{"formula": "hexagonal LaAgNi", "sg": "P6̄m2", "xc": "GGA-PBE", "density of states within about 0.2 eV of the Fermi level [states/eV per atom]": 0.698, "mean Fermi velocity [10⁵ m/s]": 3.513}
{"formula": "rhombohedral Ga₂AsSb", "sg": "R3m", "case": "under uniaxial strain of +4.5% in the [0001] direction", "xc": "r²SCAN+rVV10", "density of states within about 0.2 eV of the Fermi level [states/eV per atom]": 0.023}
{"formula": "rhombohedral SiC", "sg": "R3m", "case": "at 6 GPa", "xc": "r²SCAN", "density of states within about 0.2 eV of the Fermi level [states/eV per atom]": 0.131}
{"formula": "cubic VRh₃", "sg": "Pm3̄m", "case": "under uniaxial strain of +1.6% in the [001] direction", "xc": "LAK", "density of states within about 0.2 eV of the Fermi level [states/eV per atom]": 0.538, "mean Fermi velocity [10⁵ m/s]": 5.177}
{"formula": "CuInO2", "sg": "I4mm", "case": "at 8 GPa", "xc": "r²SCAN+D3(BJ)", "density of states within about 0.2 eV of the Fermi level [states/eV per atom]": 0.204, "mean Fermi velocity [10⁵ m/s]": 5.533}
{"formula": "phi-AgIn2", "sg": "I4/mcm", "case": "+1.6% biaxial strain in the (001) plane", "xc": "LAK", "remark": "doubtful: the k-mesh, or the interpolation on it, may be too coarse", "density of states within about 0.2 eV of the Fermi level [states/eV per atom]": 0.388}
{"formula": "HfTiNb2N4", "sg": "Pmm2", "xc": "PW91", "density of states within about 0.2 eV of the Fermi level [states/eV per atom]": 0.451}
{"formula": "WC-type NbN", "sg": "P-6m2", "xc": "LDA", "density of states within about 0.2 eV of the Fermi level [states/eV per atom]": 0.122}
{"formula": "monoclinic PtNi₂", "sg": "P2/m", "case": "+0.5% biaxial strain parallel to (001)", "xc": "GGA-PBEsol", "density of states within about 0.2 eV of the Fermi level [states/eV per atom]": 1.619, "spin polarisation near the Fermi level [%]": -60.05, "largest spin moment on one atom [μB]": 0.747, "energy relative to the unstrained cell [meV/atom]": 0.806, "mean in-plane stress, positive in tension [GPa]": 2.255}
{"formula": "NbSnS3Se", "sg": "P3m1", "xc": "PBE+rVV10L", "density of states within about 0.2 eV of the Fermi level [states/eV per atom]": 0.371}
{"formula": "monoclinic Fe₃NiB₄", "sg": "Pm", "case": "+1.6% biaxial strain parallel to (010)", "xc": "GGA-PBE", "density of states within about 0.2 eV of the Fermi level [states/eV per atom]": 0.578, "spin polarisation near the Fermi level [%]": -52.75, "largest spin moment on one atom [μB]": 1.121, "energy relative to the unstrained cell [meV/atom]": 4.995, "mean in-plane stress, positive in tension [GPa]": 6.561}
{"formula": "orthorhombic BaZrTe₆", "sg": "Amm2", "case": "-0.75% biaxial strain parallel to (001)", "xc": "rev-vdW-DF2", "remark": "doubtful", "density of states within about 0.2 eV of the Fermi level [states/eV per atom]": 0.334}
{"formula": "Sn2CGe", "sg": "Pm", "xc": "GGA-PBEsol", "remark": "doubtful", "density of states within about 0.2 eV of the Fermi level [states/eV per atom]": 0.365}
{"formula": "β-Nb₂N", "xc": "WC", "remark": "doubtful: the k-mesh, or the interpolation on it, may be too coarse", "density of states within about 0.2 eV of the Fermi level [states/eV per atom]": 0.385}
{"formula": "β-LiAl", "case": "+2% biaxial strain parallel to (111)", "xc": "r²SCAN", "density of states within about 0.2 eV of the Fermi level [states/eV per atom]": 0.138, "energy relative to the unstrained cell [meV/atom]": 5.031, "mean in-plane stress, positive in tension [GPa]": 2.465}
{"formula": "HfPt2Se6", "sg": "P-3m1", "case": "+1% uniaxial strain along [1-100]", "xc": "PBE+D3(BJ)", "density of states within about 0.2 eV of the Fermi level [states/eV per atom]": 0.132, "energy relative to the unstrained cell [meV/atom]": 0.803, "uniaxial stress, positive in tension [GPa]": 1.207}
{"formula": "WVSi2", "sg": "Pmm2", "xc": "r²SCAN+rVV10", "density of states within about 0.2 eV of the Fermi level [states/eV per atom]": 0.518}
{"formula": "monoclinic FeCoNi₂", "sg": "Cm", "case": "+3% (001) biaxial strain, out-of-plane dimension fixed", "xc": "LDA", "density of states within about 0.2 eV of the Fermi level [states/eV per atom]": 1.058, "mean Fermi velocity [10⁵ m/s]": 2.532, "spin polarisation near the Fermi level [%]": -64.92, "largest spin moment on one atom [μB]": 2.472, "energy relative to the unstrained cell [meV/atom]": 30.01, "mean in-plane stress, positive in tension [GPa]": 14.70}
{"formula": "rhombohedral LaY", "sg": "R3̄m", "xc": "GGA-PBE", "remark": "doubtful", "density of states within about 0.2 eV of the Fermi level [states/eV per atom]": 1.292}
{"formula": "hexagonal TaWSe₂Te₂", "sg": "P6̄m2", "case": "under uniaxial strain of -3% in the [11̄00] direction", "xc": "rev-vdW-DF2", "density of states within about 0.2 eV of the Fermi level [states/eV per atom]": 0.549, "energy relative to the unstrained cell [meV/atom]": 9.046, "uniaxial stress, positive in tension [GPa]": -3.929}
{"formula": "trigonal TiCoNi₂Al₂", "sg": "P3m1", "case": "+1% biaxial strain parallel to (0001)", "xc": "LDA (VWN)", "density of states within about 0.2 eV of the Fermi level [states/eV per atom]": 0.811}
{"formula": "monoclinic Sn₇C", "sg": "Cm", "xc": "GGA-PBEsol", "density of states within about 0.2 eV of the Fermi level [states/eV per atom]": 0.265}
{"formula": "C54 TiSi2", "sg": "Fddd", "case": "+2% biaxial strain in the (001) plane", "xc": "GGA-PBEsol", "density of states within about 0.2 eV of the Fermi level [states/eV per atom]": 0.371}
{"formula": "1T'-TaTe2", "sg": "C2/m", "xc": "GGA-PBEsol", "density of states within about 0.2 eV of the Fermi level [states/eV per atom]": 0.367}
{"formula": "tetragonal NbCo₂Ru", "sg": "P4/mmm", "xc": "r²SCAN", "density of states within about 0.2 eV of the Fermi level [states/eV per atom]": 0.919, "mean Fermi velocity [10⁵ m/s]": 3.498}
{"formula": "hexagonal AuNiSn₂", "sg": "P6̄m2", "case": "-3.6% (0001) biaxial strain, out-of-plane dimension fixed", "xc": "GGA-PBE", "density of states within about 0.2 eV of the Fermi level [states/eV per atom]": 0.360, "energy relative to the unstrained cell [meV/atom]": 37.96, "mean in-plane stress, positive in tension [GPa]": -9.114}
{"formula": "La2MnSnO6", "sg": "Fm-3m", "case": "at 10 GPa", "xc": "PBEsol+U", "density of states within about 0.2 eV of the Fermi level [states/eV per atom]": 0.165, "spin polarisation near the Fermi level [%]": 44.32, "largest spin moment on one atom [μB]": 3.863}
{"formula": "tetragonal ReRh", "sg": "P4/mmm", "xc": "r²SCAN", "density of states within about 0.2 eV of the Fermi level [states/eV per atom]": 0.884, "mean Fermi velocity [10⁵ m/s]": 5.217}
{"formula": "tetragonal MoGeSi", "sg": "I4mm", "xc": "GGA-PBE", "density of states within about 0.2 eV of the Fermi level [states/eV per atom]": 0.136}
{"formula": "cubic MoRu₂Al", "sg": "Fm3̄m", "case": "at 9 GPa", "xc": "GGA-PBE", "density of states within about 0.2 eV of the Fermi level [states/eV per atom]": 0.821, "mean Fermi velocity [10⁵ m/s]": 2.692}
{"formula": "cubic SrRuO3", "sg": "Pm-3m", "case": "at 2.5 GPa", "xc": "GGA-PBE", "density of states within about 0.2 eV of the Fermi level [states/eV per atom]": 0.460, "spin polarisation near the Fermi level [%]": -1.55, "largest spin moment on one atom [μB]": 1.255, "experimental value": "SrRuO3 (Pnma) at ambient pressure: ordered moment = 1.4 μB (for Ru, neutron powder diffraction)"}
{"formula": "cubic BaSrCr₂O₆", "sg": "Fm3̄m", "case": "+3% (001) biaxial strain, out-of-plane dimension fixed", "xc": "GGA-PBEsol", "density of states within about 0.2 eV of the Fermi level [states/eV per atom]": 0.759, "largest spin moment on one atom [μB]": 1.684, "energy relative to the unstrained cell [meV/atom]": 23.88, "mean in-plane stress, positive in tension [GPa]": 10.72}